Computed values

Q: What does DFT (PBE) give for a substitutional cadmium impurity at the gallium site (Cd_Ga) in rhombohedral InGaZnO₄ (No. 160) (1 in 4) (remark: doubtful: it includes the strain energy of another functional's geometry)?
A: The substitution energy is 3.65 eV.

Q: What does DFT-LDA give for La substituting for Mg (site 4 of 4) in MgZnO2 (Cm) (1 in 8)?
A: The theoretical widest band gap in the vicinity of the Fermi level is 1.780 eV and the theoretical highest occupied to lowest unoccupied eigenvalue gap is 0.000 eV.
Experimentally, MgZnO2 (alloy, P63mc) has a band gap of 4.5 eV (film).

Task: estimate the r2SCAN meta-GGA result for the (11-20) surface of ThCd2 (P6/mmm) (7.5 Å film).
Answer: E_surf 1.07 J/m²

Task: estimate the PBE+SOC result for a substitutional boron impurity at the carbon site (B_C) (site 2 of 2) in hexagonal SnC (No. 186) (25% B).
Answer: theoretical highest occupied to lowest unoccupied eigenvalue gap 0.000 eV

Task: estimate the HSE06 hybrid DFT result for 2H-SiC (P63mc).
Answer: theoretical widest band gap in the vicinity of the Fermi level 3.182 eV and theoretical highest occupied to lowest unoccupied eigenvalue gap 3.182 eV
Measurements on it find a band gap of 3.3 eV (2H, indirect).

Task: estimate the HSE06@PBE result for a two-dimensional (2D) nanosheet of Sb₄Se₅S.
Answer: theoretical energy gap 1.37 eV

Q: What does r2SCAN meta-GGA give for hexagonal WVS₄ (No. 187)?
A: The DOS near EF (about ±0.4 eV) is 0.159 states/eV per atom, the spin polarization P close to the Fermi level is -37.59 % and the maximum atom-resolved spin moment is 0.843 μ_B.

Q: What does PW91 give for tetragonal LaTi₂TaO₈(100) (No. 119) (7.1 Å film) (remark: doubtful: it includes the strain energy of another functional's geometry)?
A: The E_surf is 0.19 J/m².